Computed values

HSE06 gives Pb on the Ga site (Pb<sub>Ga</sub>) in a sheet of gallium(II) selenide (under +2% of biaxial strain in its plane, 1 in 18) a CBM depth below vacuum of 4.2 eV.
r2SCAN predicts that the (010) surface plane of orthorhombic vanadia (Pmmn) (17.4 Å film) (remark: doubtful: it includes the strain energy of another functional's geometry) has an E<sub>surf</sub> of 0.6 J/m^2.
PBE predicts that the (010) surface plane of monoclinic Ni<sub>3</sub>Te<sub>2</sub> (P2<sub>1</sub>/m) (7.6 Å film) has an E<sub>surf</sub> of 0.8 J/m^2.
r2SCAN gives a freestanding sheet of SSe<sub>5</sub>W<sub>3</sub> a formation energy from the elements of -0.6 eV per atom.
PET-OMAD-S (machine-learned potential) gives the (010) surface plane of cotunnite-type calcium hydride (3.5 Å film) an E<sub>surf</sub> of 0.7 J/m^2.
PBE gives cubic GaIrLi<sub>2</sub> (F-43m) an electronic density of states near the Fermi level (within about 0.2 eV) of 0.286 states/eV per atom and an average Fermi velocity of 8.413 10⁵ m/s.
HSE06@PBE predicts that the (11-20) surface plane of rhombohedral ordered ZnS<sub>0.5</sub>Se<sub>0.5</sub> (R3m) (3.9 Å film) has a computed smallest valence-to-conduction band gap at the same k-point of 3.699 eV.
PBEsol gives the (100) surface plane of orthorhombic ordered K<sub>0.6</sub>Na<sub>0.4</sub>Cl (Immm) (8.3 Å film) an ionisation energy of 5.9 eV.
MACE-MPA-0+D3(BJ) (machine-learned potential) gives monoclinic ordered Mg<sub>0.25</sub>Cd<sub>0.75</sub>Se<sub>0.5</sub>Te<sub>0.375</sub>S<sub>0.125</sub> (Cm) a formation energy from the elements of -0.6 eV per atom.
PBE+D3(BJ) predicts that a freestanding sheet of monoclinic ordered W<sub>0.5</sub>Mo<sub>0.5</sub>SSe (Cm) (3 layers) has a cleavage energy of 0.6 J/m^2.
Experimentally, bulk Mo (Im-3m) has a band gap of 0 eV (a metal, no gap). optB86b-vdW gives the (110) surface of Mo (Im-3m) (8.9 Å film) a computed E<sub>g</sub> of 0.0 eV.
HSEsol gives trigonal ordered CdSe<sub>0.5</sub>Te<sub>0.5</sub> (P3m1) a computed E<sub>g</sub> of 1.0 eV.
HSEsol gives the (100) surface of InGaAl2N4 (I-4) (11.4 Å film) a CBM depth below vacuum of 4.3 eV.
r2SCAN gives the (0001) surface plane of C40 vanadium disilicide (P6<sub>4</sub>22) (12.6 Å film) an electronic density of states near the Fermi level (within about 0.2 eV) of 0.403 states/eV per atom, an electron spin polarization in an energy window around E<sub>F</sub> of -3.38 % and a maximum local spin moment of 1.329 μB.
PBEsol gives rhombohedral ordered Hf<sub>0.5</sub>Zr<sub>0.5</sub>C (R-3m) an electronic density of states near the Fermi level (within about 0.4 eV) of 0.158 states/eV per atom.
PBEsol gives monoclinic PdPt<sub>7</sub>Se<sub>8</sub> (Pm) a computed E<sub>g</sub> of 0.0 eV.
vdW-DF-cx gives a freestanding sheet of monoclinic HfSe<sub>4</sub>Ta (P2/m) (3 layers) an electronic density of states near the Fermi level (within about 0.2 eV) of 0.385 states/eV per atom.
PBE predicts that Zn on the Ga site (Zn<sub>Ga</sub>) in tetragonal CaGaN (P4/nmm) (12.5% Zn) has a unit cell dimension a of 3.580 Å, a unit-cell edge length c of 7.619 Å, an avg. dopant–NN distance of 1.904 Å and a relative variation of the volume per atom of -0.246 %.
r2SCAN+D3(BJ) gives a sheet of ZrMo2O8 (P-3m1) (2 layers) a cleavage energy of 0.5 J/m^2.
As measured, Ta3N5 (orthorhombic, Cmcm) has an ionisation energy of 6.2 eV (nanostructure, UPS). LDA predicts that the (001) surface of Ta3N5 (Cmcm) (10.2 Å film) has an ionisation energy of 4.8 eV.
SevenNet-l3i5+D3(BJ) (machine-learned potential) gives the (010) surface plane of m-hafnium dioxide (7.8 Å film) an E<sub>surf</sub> of 2.6 J/m^2.
r2SCAN gives Sb on the Hf site (Sb<sub>Hf</sub>) in monoclinic ordered HfSnS<sub>3.5</sub>Te<sub>0.5</sub> (Cm) (1 in 4) a computed E<sub>gap</sub> (HOMO-LUMO) of 0.000 eV.
In the lab, bulk SiC (α (hexagonal), P63mc) shows a band gap of 3.0 eV. PBEsol gives the (010) surface of SiC (Cm) (7.2 Å film) a computed E<sub>g</sub> of 0.0 eV.
PET-OMat-S (machine-learned potential) gives monoclinic Cd<sub>6</sub>S<sub>3</sub>SeTe<sub>2</sub> (Cm) a K<sub>0</sub> of 44 GPa.